PET-OMAD-S (machine-learned potential) gives CdGePAs [R3m] a formation energy of 0.00 eV per atom. LDA gives the (10-10) surface of BaMg2 [P63/mmc] (5.6 Å film) a mean distance to the nearest neighbour of 3.219 Å, a distance between the film's outermost nuclei of 3.905 Å and a shortest distance between two atoms of 2.970 Å. LDA predicts that In4GaSbAs4 [Imm2] has an energy of mixing from In4GaSb5 and In4GaAs5 in the Imm2 structure of 1.920 meV/atom. r2SCAN gives neutral v(O) in rutile IrO2 (24-atom cell, Ir-rich) a formation energy of 2.28 eV. MACE-MPA-0 (machine-learned potential) predicts that the PrSbTe(100) surface [P4/nmm] (4.3 Å film) has a surface energy of 0.44 J/m². PBE gives the NbSc(11-20) surface [P-6m2] (7.7 Å film) a surface energy of 1.40 J/m². PET-MAD-S 1.6 (machine-learned potential) gives CsReN2F2 [C2/c] a formation energy of -1.25 eV per atom. HSE06@PBE gives a sheet of InS [P63/mmc] (4 layers) a computed smallest direct gap of 1.771 eV. As measured, bulk InS (Pnnm) has a smallest direct gap of 2.45 eV (single crystal, 290 K, electroreflectance). PBEsol predicts that Sc4AlN5 [I4/mmm] has a shear modulus (Hill average) of 165.6 GPa, a Young's modulus (Hill average) of 395.5 GPa, an elastic constant C11 of 438.3 GPa, an elastic constant C12 of 82.67 GPa, an elastic constant C13 of 119.0 GPa and an elastic constant C33 of 421.1 GPa. LDA predicts that B(Si) (site 1 of 3) in SnSi3Ge4 [Cm] (1 in 12) (remark: doubtful: it includes the strain energy of another functional's geometry) has a substitution energy of 0.74 eV. PBE gives Cr(Fe) in FeAl3Co4 [Im-3m] (1 in 4) a density of states within about 0.4 eV of the Fermi level of 0.526 states/eV per atom, a spin polarisation near the Fermi level of 41.57 %, a net spin moment of the cell of 18 μB and a largest spin moment on one atom of 2.688 μB. PBE predicts that WTiZrHfSi8 [P2] has a mean distance from Hf to its 14 nearest neighbours of 2.896 Å and a mean distance from Zr to its 14 nearest neighbours of 2.902 Å. HSE06@PBE gives a 2D slab of Mo2Te3S [Cm] (1 layer) a computed smallest direct gap of 1.583 eV. PBE predicts that the δ-WN(11-20) surface [P-6m2] (5.7 Å film) has a density of states within about 0.2 eV of the Fermi level of 0.329 states/eV per atom. LDA gives a 2D slab of ScSbSe2Te [R3m] (1 layer) (remark: doubtful) an ionization energy of 6.24 eV. rev-vdW-DF2 gives B(Si) (next to 4 Ge) in SiGe [Amm2] (under -1.2% of biaxial strain in the (100) plane ({110} on the underlying cubic axes), 1 in 16) (remark: doubtful: it includes the strain energy of another functional's geometry) a substitution energy of 0.74 eV. PBEsol gives the dhcp Au(0001) surface (7.2 Å film) a computed band gap of 0.00 eV. As measured, bulk Au (Fm-3m) has a band gap of 0 eV (a metal, no gap). PBEsol predicts that SnGe3 [I-42d] (remark: doubtful: the cell and its end members may not have kept one structure) has an energy of mixing from Sn and Ge in the I41/amd structure of 18.10 meV/atom. PBE+D4 predicts that a sheet of BiTeI [P3m1] (3 layers) has a cleavage energy of 0.33 J/m². SevenNet-l3i5 (machine-learned potential) predicts that NiPdCoFe3 [Cm] has a formation energy of -0.07 eV per atom. PBE gives the covellite CuS(0001) surface (21.6 Å film) a work function of 3.75 eV. r2SCAN predicts that β1-AlCu3 has a volume of 12.1 Å³ per atom. r2SCAN predicts that the Ni2FeMn(100) surface [I-4m2] (5.3 Å film) has a density of states within about 0.2 eV of the Fermi level of 0.785 states/eV per atom and a largest spin moment on one atom of 4.047 μB. LDA gives a (010)-oriented film of MoTa (about 9 Å thick ({110} on the underlying cubic axes)) a density of states within about 0.2 eV of the Fermi level of 0.837 states/eV per atom.